First-principles data

3C-SiC in F-43m (+2% uniaxial strain along [110]) was studied in DFT (r2SCAN), where its theoretical minimum direct band gap equals 4.900 eV. Experiment gives unstrained SiC (cubic, F-43m) a smallest direct gap of 6.0 eV (300 K).
alpha-cristobalite SiO2 in P41212 (at 3 GPa) was studied in DFT-LDA, where its theoretical minimum direct band gap equals 5.834 eV. In the lab, SiO2 (P42/mnm) at ambient pressure shows an optical gap of 8.75 eV (single crystal, 290 K, optical absorption threshold).
rock salt calcium monosulfide in Fm-3m, #225 (under 4 GPa) was studied in GW (G₀W₀@LDA), where its theoretical minimum direct band gap equals 4.855 eV. Experiment gives CaS (Fm-3m) at ambient pressure a smallest direct gap of 5.3 eV.
Within mBJ, Li2O in Fm-3m (+1% biaxial strain in the (001) plane) is found to have a theoretical minimum direct band gap of 7.335 eV.
Within GW (G₀W₀@PBE), RbF in Fm-3m (on the lattice of CsF) is found to have a theoretical minimum direct band gap of 8.351 eV. Experiment gives unstrained RbF (NaCl structure, Fm-3m) a band gap of 10.3 eV.
Within DFT (PBE), rock-salt SrS in Fm-3m is found to have a theoretical minimum direct band gap of 2.903 eV. Experiment gives it a smallest direct gap of 4.83 eV (NaCl structure, 2 K, at X).
Within LDA+SOC, BaSe in Fm-3m (on the lattice of BaS) is found to have a theoretical minimum direct band gap of 1.512 eV. When unstrained BaSe (NaCl type, Fm-3m) is measured, the smallest direct gap is 3.66 eV (single crystal, 2 K, direct gap at X point).
tetragonal ordered AlAs0.5Sb0.5 in P-4m2, #115 (uniaxial strain ∥ [001]: +2.4%, transverse dimensions constant) was studied in GW (G₀W₀@PBE), where its theoretical minimum direct band gap equals 1.288 eV.
Within hybrid DFT (HSE06), trigonal TiSi2C3 in P3m1, #156 (biaxially strained by -1.5% in the (0001) plane) is found to have a theoretical minimum direct band gap of 2.027 eV.
YScInN3 in I4mm was studied in optB88-vdW, where its theoretical minimum direct band gap equals 0.689 eV.
NaCl-type sodium iodide was studied in DFT (PBE), where its theoretical minimum direct band gap equals 3.565 eV. As measured, it has a band gap of 5.9 eV (rock salt, mostly low-temperature values).
delafossite copper(I) gallium oxide was studied in GLLB-SC, where its theoretical minimum direct band gap equals 2.966 eV. As measured, CuGaO2 (Pna21) has a band gap of 1.47 eV (powder, diffuse reflectance absorption edge).
Within PBE+D3, cubic boron monoarsenide (+2.4% uniaxial deformation along [111]) is found to have a theoretical minimum direct band gap of 2.888 eV. Experiment gives unstrained BAs (F-43m) a smallest direct gap of 4.12 eV (298 K, ellipsometry).
hexagonal magnesium monosulfide (MgS) in P63mc, #186 was studied in hybrid DFT (HSE06), where its theoretical minimum direct band gap equals 4.569 eV.
Within DFT (PBE), KMgH3 in Pm-3m (-2.25% uniaxial strain along [111]) is found to have a theoretical minimum direct band gap of 4.699 eV.
tetragonal BeZnS2 in P-4m2, #115 was studied in DFT (PBEsol), where its theoretical minimum direct band gap equals 3.052 eV.
Within B3LYP, tetragonal ordered Sn0.5Ge0.25Si0.25 in P-4m2, #115 is found to have a theoretical minimum direct band gap of 1.002 eV.
Within GLLB-SC, trigonal ordered In0.5Al0.5P in P3m1, #156 (lattice parameters set to GaAlP2 values) is found to have a theoretical minimum direct band gap of 3.017 eV. When In0.5Al0.5P (alloy, F-43m) is measured, the smallest direct gap is 2.69 eV (film, 5 K).
Within RPBE, zinc-blende GaAs in F-43m is found to have a theoretical minimum direct band gap of 0.653 eV. In the lab, GaAs (F-43m) shows a band gap of 1.42 eV (296 K, photoluminescence peak).
Within GW (G₀W₀@PBEsol), B2AsSb in P-4m2 (-2.25% biaxial strain in the (001) plane) is found to have a theoretical minimum direct band gap of 1.462 eV.
trigonal ordered Ga0.5Al0.5N in P3m1, #156 (biaxially strained by +2.4% in the (0001) plane) was studied in RPBE, where its theoretical minimum direct band gap equals 2.328 eV.
Within DFT (r2SCAN), vacancy-ordered double perovskite caesium hexachloroplumbate(IV) in Fm-3m, #225 is found to have a theoretical minimum direct band gap of 1.712 eV.
Within DFT (PBEsol), tetragonal GaBP2 in P-4m2, #115 is found to have a theoretical minimum direct band gap of 0.165 eV.
hawleyite (cadmium monosulfide) (biaxially strained by -1.2% in the (001) plane) was studied in GW (G₀W₀@PBE), where its theoretical minimum direct band gap equals 1.910 eV. When unstrained CdS (sphalerite, F-43m) is measured, the band gap is 2.42 eV (298 K).
Within WC, zinc-blende BP in F-43m (-1.5% uniaxial strain along [110]) is found to have a theoretical minimum direct band gap of 3.167 eV. When BP (F-43m) is measured, the smallest direct gap is 4.25 eV (film, photo- and electroreflectance).
zinc-blende InP in F-43m (+1.5% uniaxial strain along [001], other dimensions held) was studied in hybrid DFT (HSE06), where its theoretical minimum direct band gap equals 1.165 eV. In experiments on unstrained InP (zinc-blende, F-43m), the band gap is 1.29 eV.
tetragonal ordered Mg0.5Hg0.5S in P-4m2, #115 was studied in WC, where its theoretical minimum direct band gap equals 1.024 eV.
tetragonal Na2HgO2 in I4/mmm, #139 was studied in DFT (PBE), where its theoretical minimum direct band gap equals 1.865 eV.
Within HSE06@PBE, cubic HfPtSi in F-43m, #216 (under biaxial strain of +2.4% in the (001) plane, other dimensions fixed) is found to have a theoretical minimum direct band gap of 2.577 eV.
CsAu in Pm-3m (at 3 GPa) was studied in DFT (PBEsol), where its theoretical minimum direct band gap equals 0.851 eV.
T2-MgAl2C2 in P-3m1, #164 (under 2 GPa) was studied in HSE06@PBE, where its theoretical minimum direct band gap equals 3.860 eV.
Within HSE06@PBE, CsAuBr3 in I4/mmm (on the lattice of CsAuI3) is found to have a theoretical minimum direct band gap of 1.852 eV. Measurements on unstrained CsAuBr3 (I4/mmm) find a band gap of 1.6 eV.